{"formula": "MgAuSn", "sg": "P6_3mc, no. 186", "xc": "DFT (r2SCAN)", "remark": "without LO-TO splitting", "top zone-centre optical mode [1/cm]": 220}
{"formula": "HfTa3Al2C2", "sg": "P3m1, no. 156", "xc": "PET-OMat-S (machine-learned potential)", "remark": "without LO-TO splitting", "top zone-centre optical mode [1/cm]": 654}
{"formula": "InBP2", "sg": "P3m1", "xc": "DFT (PBE)", "remark": "without LO-TO splitting", "top zone-centre optical mode [1/cm]": 690}
{"formula": "MgZnO2", "sg": "R-3m, no. 166", "case": "under uniaxial strain of +1.6% in the [1-100] direction", "xc": "DFT (PBEsol)", "remark": "without LO-TO splitting", "top zone-centre optical mode [1/cm]": 531}
{"formula": "Li2AuSn", "sg": "F-43m, no. 216", "xc": "DFT (PBEsol)", "remark": "without LO-TO splitting", "top zone-centre optical mode [1/cm]": 345}
{"formula": "Pd2CuIn", "sg": "P-6m2, no. 187", "xc": "DFT (PBEsol)", "remark": "without LO-TO splitting", "top zone-centre optical mode [1/cm]": 238}
{"formula": "BeZnSe2", "sg": "P3m1, no. 156", "xc": "DFT (PBE)", "remark": "without LO-TO splitting", "top zone-centre optical mode [1/cm]": 492}
{"formula": "rock salt niobium carbide", "sg": "Fm-3m, no. 225", "case": "at 6 gigapascals", "xc": "DFT (PBEsol)", "remark": "without LO-TO splitting", "top zone-centre optical mode [1/cm]": 562, "experimental value": "NbC (Fm-3m) at ambient pressure: zone-centre TO phonon = 17 THz (zone-centre optical mode, TO and LO not distinguished)"}
{"formula": "c-boron phosphide", "case": "biaxially strained by -3% in the (001) plane", "xc": "DFT (PBEsol)", "remark": "without LO-TO splitting", "top zone-centre optical mode [1/cm]": 849, "experimental value": "unstrained BP (zinc blende, F-43m): highest zone-centre phonon = 794 cm⁻¹ (300 K, Raman scattering)"}
{"formula": "InAl2N3", "sg": "P-3m1, no. 164", "xc": "DFT (PBEsol)", "remark": "without LO-TO splitting", "top zone-centre optical mode [1/cm]": 701}
{"formula": "antifluorite lithium sulfide", "xc": "DFT (PBEsol)", "remark": "without LO-TO splitting", "top zone-centre optical mode [1/cm]": 385, "experimental value": "highest zone-centre phonon = 373 cm⁻¹ (powder, Raman spectroscopy)"}
{"formula": "MgZnSSe", "sg": "P3m1", "xc": "DFT (PBEsol)", "remark": "without LO-TO splitting", "top zone-centre optical mode [1/cm]": 345}
{"formula": "wurtzite beryllium oxide", "sg": "P6_3mc, no. 186", "xc": "DFT (PBEsol)", "remark": "without LO-TO splitting", "top zone-centre optical mode [1/cm]": 871, "experimental value": "highest zone-centre phonon = 1097 cm⁻¹ (bromellite, Raman)"}
{"formula": "Al2PAs", "sg": "R-3m, no. 166", "xc": "DFT (PBEsol)", "remark": "without LO-TO splitting", "top zone-centre optical mode [1/cm]": 323}
{"formula": "HgAs2O6", "sg": "P-31m, no. 162", "xc": "PET-OMAD-S (machine-learned potential)", "remark": "without LO-TO splitting", "top zone-centre optical mode [1/cm]": 700}
{"formula": "YGa2", "sg": "P6/mmm", "case": "on the lattice of YSi2", "xc": "PET-OMAD-S (machine-learned potential)", "remark": "without LO-TO splitting", "top zone-centre optical mode [1/cm]": 307}
{"formula": "Ti2TaAl5", "sg": "P4/mmm, no. 123", "xc": "PET-OMAD-S (machine-learned potential)", "remark": "without LO-TO splitting", "top zone-centre optical mode [1/cm]": 329}
{"formula": "AlB2-type yttrium diboride", "sg": "P6/mmm, no. 191", "case": "under uniaxial strain of +1% in the [11-20] direction", "xc": "MACE-MPA-0 (machine-learned potential)", "remark": "without LO-TO splitting", "top zone-centre optical mode [1/cm]": 598}
{"formula": "SrHgO2", "sg": "R-3m", "case": "on the lattice of BaHgO2", "xc": "DFT (PBEsol)", "remark": "without LO-TO splitting", "top zone-centre optical mode [1/cm]": 586}
{"formula": "RuRh", "sg": "P-3m1, no. 164", "xc": "DFT (PBEsol)", "remark": "without LO-TO splitting", "top zone-centre optical mode [1/cm]": 277}
{"formula": "AgNi2Sn", "sg": "Fm-3m, no. 225", "xc": "PET-OMAD-S (machine-learned potential)", "remark": "without LO-TO splitting", "top zone-centre optical mode [1/cm]": 212}
{"formula": "NbRuRhCu", "sg": "P4mm", "xc": "DFT (PBEsol)", "remark": "without LO-TO splitting", "top zone-centre optical mode [1/cm]": 238}
{"formula": "rock salt titanium carbide", "sg": "Fm-3m, no. 225", "case": "at 6 gigapascals", "xc": "PET-OMAD-S (machine-learned potential)", "remark": "without LO-TO splitting", "top zone-centre optical mode [1/cm]": 529}
{"formula": "sodium hydride", "sg": "Fm-3m, no. 225", "case": "at 6 gigapascals", "xc": "PET-OMAD-S (machine-learned potential)", "remark": "without LO-TO splitting", "top zone-centre optical mode [1/cm]": 599, "experimental value": "NaH (Fm-3m) at ambient pressure: highest zone-centre phonon = 500.3 cm⁻¹ (powder, zone-centre TO phonon)"}